DFT results

SbFeO3 (space group #160), uniaxially strained by -1.5% along [0001]; r2SCAN+rVV10; direction-averaged hole mass m_h (harmonic mean) 1.446 m₀; largest local spin magnetic moment μ_spin 3.969 μB
Zr10Al3Sb3 (zirconium aluminum antimonide) (space group #189), +2.4% isotropic strain within the (0001) plane; PBE; unit-cell parameter a 8.588 angstrom; c lattice constant 5.660 angstrom; crystal density 6.239 g/cm^3; nearest-neighbor distance averaged over all atoms 2.900 angstrom; minimum distance from Sb to its nearest neighbors 2.969 angstrom; longest Sb bond length in the first coordination shell 3.388 angstrom
NbMo2ReS8 (niobium molybdenum rhenium sulfide), sheet; GFN1-xTB (tight binding); direction-averaged hole mass m_h (harmonic mean) 2.078 m₀
BeCd2PbSe4 (beryllium cadmium lead selenide) (space group #25); PBEsol; mean atomic volume 26 Å^3/atom
WMoNi2 intermetallic (space group #25); PBEsol; N(E) within ~0.2 eV of E_F 0.849 states/eV per atom
KO4Cl (space group F-43m), at 1.5 GPa; PBEsol; mean atomic volume 16 Å^3/atom [lab value: KO4Cl (F-43m) at ambient pressure: volume 17.37 Å³/atom (diffraction)]
cobalt diiodide (CoI2) (space group #123); PBE+D3(BJ) (remark: not the ground state); N(E) within ~0.2 eV of E_F 1.457 states/eV per atom; average electron speed at the Fermi level 2.396 10⁵ m/s; near-E_F spin polarization -73.68 %; largest local spin magnetic moment μ_spin 1.879 μB
B1 zinc(II) sulfide; r²SCAN; mean atomic volume 16 Å^3/atom [lab value: ZnS (10-layer polytype, P63mc): volume 19.76 Å³/atom (diffraction)]
Mn (space group Fmmm); PBE; unit-cell parameter a 2.757 angstrom; b-axis lattice constant 3.995 angstrom; c lattice constant 4.070 angstrom; crystal density 8.141 g/cm^3; nearest-neighbor distance averaged over all atoms 2.427 angstrom [lab value: Mn (bcc): density 7.44 g/cm³ (293 K)]
LiMo3Se6 (lithium molybdenum selenide) (space group #164); PBE+D3(BJ); mean atomic volume 18 Å^3/atom
ZnHfO3 (zinc hafnium oxide) (space group #161); PBE; stiffness matrix element C33 238.0 GPa; stiffness matrix element C44 74.93 GPa; ν (Hill average) 0.297; aggregate compressional wave velocity V_P 5.717 km/s; transverse acoustic velocity v_T in polycrystalline form 3.073 km/s; Θ_D (elastic) 448.0 K
SnGeN2 (space group #166); PBE; stiffness matrix element C44 -31.73 GPa